Calculated properties

Q: What does WC give for Ba2SrTi3O9 in P3m1, trigonal?
A: The electron effective mass is 1.25 m0.

Q: What does PBE+D3(BJ) give for TaSSe in R3m?
A: The computed Eg is 0.00 eV.
When TaSSe (phase not stated) is measured, the band gap is 0 eV (a metal, no gap).

Q: What does PBEsol give for Ga3AlN3Sb in Pmm2, orthorhombic?
A: The density of electronic states g(E) within roughly 0.2 eV on either side of the Fermi level is 0.210 states/eV per atom.

Task: estimate the r2SCAN result for Y3InN4 in R-3m, rhombohedral.
Answer: average volume per atom 14.1 A^3/atom

Task: estimate the PBE result for WTeS6 in P4/mmm, tetragonal.
Answer: density of electronic states g(E) within roughly 0.2 eV on either side of the Fermi level 0.711 states/eV per atom

Q: What does MACE-MPA-0 (machine-learned potential) give for MnVNP in Cc, monoclinic?
A: The formation energy from the elements is -0.52 eV per atom.

Q: What does PBE give for ordered Ge0.125Si0.875C in R3m, rhombohedral?
A: The electron effective mass is 0.30 m0.

Q: What does PBE give for B2 TiRh in Pm-3m, cubic (remark: doubtful: the cell is unstable against strain in DFT)?
A: The C11 is 146.9 GPa, the C12 is 207.1 GPa and the C44 is 59.43 GPa.

Q: What does LDA give for ordered Ge0.5Si0.5O2 in P2/m, monoclinic (remark: doubtful: it includes the strain energy of another functional's geometry)?
A: The relative energy vs. Pmn21 ordering is -3.267 meV atom⁻¹.

Q: What does PET-MAD-S 1.6+D3(BJ) (machine-learned potential) give for ordered MoSe0.5Te1.5 in P3m1, trigonal (+1% uniaxial strain along [11-20])?
A: The energy relative to the unstrained structure is 1.021 meV atom⁻¹ and the uniaxial stress (+ tensile, − compressive) is 1.327 GPa.

Task: estimate the PBE result for PbGeTi2O6 in I4mm, tetragonal.
Answer: lattice parameter a 5.357 angstrom, c-axis length 9.732 angstrom, D_calc 5.607 g/cm3 and mean distance to the closest neighbouring atom 1.954 angstrom

Q: What does AM05 give for ordered Co2In0.5Al0.5B2 in Cmmm, orthorhombic (remark: doubtful: it includes the strain energy of another functional's geometry)?
A: The formation energy from the elements is -0.25 eV per atom.

Q: What does optB88-vdW give for L12 FeNi3 in Pm-3m, cubic (+1% uniaxial strain along [001])?
A: The computed Eg is 0.00 eV.

Q: What does PBE+D3(BJ) give for ordered W0.5Mo0.5Se1.75Te0.25 in P3m1, trigonal (+3% biaxial strain in the (0001) plane)?
A: The strain perpendicular to the (0001) plane is -1.167 %.

Task: estimate the vdW-DF2 result for ordered Ga0.5In0.5N in P3m1, trigonal (at 0.5 GPa).
Answer: min. optical phonon freq. at Γ (imag. as negative) 102.8 cm-1

Q: What does HSE06@PBE give for PbCd3Se4 in Cm, monoclinic (+2.4% biaxial strain in the (100) plane)?
A: The computed Eg^dir is 2.196 eV.

Task: estimate the LDA result for Ba2ZrTiO6 in P4/mmm (+1% biaxial strain in the (100) plane) (remark: doubtful).
Answer: directionally averaged hole effective mass (harmonic mean) 1.245 m0

Task: estimate the PBEsol result for a two-dimensional structure of VSn2S6 (remark: doubtful).
Answer: computed Eg 0.00 eV

Q: What does PBE+D3(BJ) give for NbWS2Se2 in P-6m2 (-1.5% uniaxial strain along [11-20])?
A: The average volume per atom is 19.0 A^3/atom.

Q: What does PBEsol give for YNbO4 (yttrium niobate) in Cmmm, orthorhombic (at 7.5 GPa)?
A: The directionally averaged hole effective mass (harmonic mean) is 2.194 m0.

Task: estimate the PBE0 result for ordered Rb0.5K0.5Cl in P4/mmm, tetragonal (-0.8% uniaxial strain along [001]).
Answer: computed Eg 6.85 eV

Task: estimate the r2SCAN result for VFeSb in F-43m, cubic.
Answer: min. optical phonon freq. at Γ (imag. as negative) 226.8 cm-1

Q: What does CHGNet 0.3.0 (machine-learned potential) give for CaF2 in Fm-3m?
A: The average volume per atom is 14.0 A^3/atom.
In experiments on it, the volume is 13.59 Å³/atom (diffraction).

Task: estimate the PBE result for vacancy-ordered double perovskite cesium hexachlorotitanate.
Answer: min. optical phonon freq. at Γ (imag. as negative) 42.44 cm-1, average high-frequency dielectric constant 2.969, orientationally averaged refractive index in the long-wavelength limit 1.723 and ne − no 0.000